Calculated properties

We ran r2SCAN on CuCeSrSeS₂ (Cmcm) and found that its calculated VBM–CBM gap is 0.7 eV. When AcLi₂RbI₆ (R-3) is calculated with r2SCAN+rVV10, the volume is 45 Å³ per atom. We ran r2SCAN+rVV10 on CsRbAuAs (Ama2) and found that its average electron effective mass is 0.51 m_e. When Sc2Au2SnSi (Pm) is calculated with r2SCAN, the volume is 21 Å³ per atom. When HfTl₂Br₂Cl₄ (C2/m) is calculated with r2SCAN+rVV10, the thallium 6s occupation number per atom is 2.0, the centroid of the occupied Tl 6s PDOS (E_VBM = 0) is -2.95 eV, the thallium 6p occupation number per atom is 0.7, the hafnium 5d occupation number per atom is 2.4, the bromine 4p occupation number per atom is 5.3 and the centroid of the occupied Br 4p PDOS (E_VBM = 0) is -1.29 eV. We ran r2SCAN on RhSbS₃ (Pnma) and found that its stiffness coefficient c11 is 65.7 GPa, its stiffness coefficient c12 is 39.5 GPa, its stiffness coefficient c13 is 31.4 GPa, its stiffness coefficient c22 is 155 GPa, its stiffness coefficient c23 is 35.0 GPa and its stiffness coefficient c33 is 83.4 GPa. We ran r2SCAN on SnPtPd (P6₃/mmc) and found that its interband imaginary permittivity ε″ at 0.5 eV is 11, its interband imaginary permittivity ε″ at 0.75 eV is 5.3, its interband imaginary permittivity ε″ at 1 eV is 9.1, its interband imaginary permittivity ε″ at 1.25 eV is 14, its interband imaginary permittivity ε″ at 1.5 eV is 20 and its interband imaginary permittivity ε″ at 2 eV is 12. We ran r2SCAN on SrY4Au5 (P4/mmm) and found that its ΔEf is -0.9 eV per atom. When Cr₂MnSe₆ (C2/m) is calculated with r2SCAN+rVV10, the plasma energy is 3.25 eV, the root-mean-square Fermi velocity is 4.65 ×10⁵ m/s, the resistivity–mean free path product (ρλ) is 22.6 ×10⁻¹⁶ Ω m², the ħω_p,min is 2.57 eV, the maximum plasma frequency is 3.73 eV and the resistivity × MFP along the best axis is 16.9 ×10⁻¹⁶ Ω m². When NpLa₂Cs₃Se₆ (C2/m) is calculated with r2SCAN+rVV10, the shortest Np–Se bond length is 2.97 angstrom, the shortest La–Se bond length is 3.03 angstrom and the shortest Cs–Se bond length is 3.60 angstrom. We ran r2SCAN on Cu₄LaCa₂Si₄ (Immm) and found that its bulk modulus is 88 GPa. When SnInF₇ (P2₁/c) is calculated with r2SCAN, the stiffness coefficient c44 is 57.3 GPa, the stiffness coefficient c55 is 48.1 GPa, the stiffness coefficient c66 is 42.4 GPa, the stiffness coefficient c15 is 9.4 GPa, the stiffness coefficient c25 is -24.1 GPa and the stiffness coefficient c35 is -9.6 GPa. When Ni₂CuK₃F₉ (C2/m) is calculated with r2SCAN+U, the b-axis electron effective mass is 1.9 m_e and the effective mass of electrons along the crystallographic c axis is 5.4 m_e. We ran r2SCAN+rVV10 on NdKSiS₄ (P2₁) and found that its bulk modulus is 28 GPa. When Sn₄GaPt₃La₂ (P-4m2) is calculated with r2SCAN, the interband imaginary permittivity ε″ at 0.5 eV is 60, the interband imaginary permittivity ε″ at 0.75 eV is 26, the interband imaginary permittivity ε″ at 1 eV is 25, the interband imaginary permittivity ε″ at 1.25 eV is 21, the interband imaginary permittivity ε″ at 1.5 eV is 22 and the interband imaginary permittivity ε″ at 2 eV is 17. We ran r2SCAN+rVV10 on Y₄La₃Te₈ (C2/m) and found that its ΔEf is -1.7 eV per atom. When MoNb₄Ge₃ (I4/mcm) is calculated with r2SCAN, the DOS(EF) is 0.60 per eV per atom. When Al₂Pd₈Sb (C2/m) is calculated with r2SCAN, the shortest Pd–Al bond length is 2.47 angstrom and the shortest Pd–Sb bond length is 2.62 angstrom. We ran HSE06 on Rb₂KC₂O₆ (C2/m) and found that its calculated VBM–CBM gap is 0.1 eV. We ran r2SCAN+U on SrVP₂O₈ (P-1) and found that its main component Vzz of the EFG tensor at Sr is 6.00 ×10²¹ V/m², its EFG asymmetry parameter η at the Sr site is 0.43, its magnitude of e²qQ/h at the Sr site is 44.3 MHz, its highest ν_NQR(Sr) is 7.26 MHz, its main component Vzz of the EFG tensor at V is -8.08 ×10²¹ V/m² and its EFG asymmetry parameter η at the V site is 0.54. When LaCr2C2 (Fddd) is calculated with r2SCAN, the unscreened Drude plasma energy is 2.06 eV, the smallest principal Drude plasma energy ħω_p is 1.80 eV, the position of the lowest plasmon resonance is 11.29 eV, the solar absorptance of an opaque sample is 50 %, the VLT (10 nm film) is 31 % and the hyperbolic bandwidth is 0.00 eV. We ran r2SCAN+rVV10 on C₃H₈NO₅P (P2₁/c) and found that its volume is 9 Å³ per atom. As measured, it has a volume of 9.14 Å³/atom (293 K, diffraction). When MoFe₂O₄ (C2/m) is calculated with r2SCAN+U, the stiffness coefficient c46 is 1.0 GPa. We ran r2SCAN on Ni₉MnVNb (R3m) and found that its shear modulus is 93.8 GPa, its Young's modulus E is 246 GPa, its Poisson's ratio (μ) is 0.31, its ρ is 8.84 g/cm³, its bulk modulus is 218 GPa and its universal anisotropy factor AU is 0.28.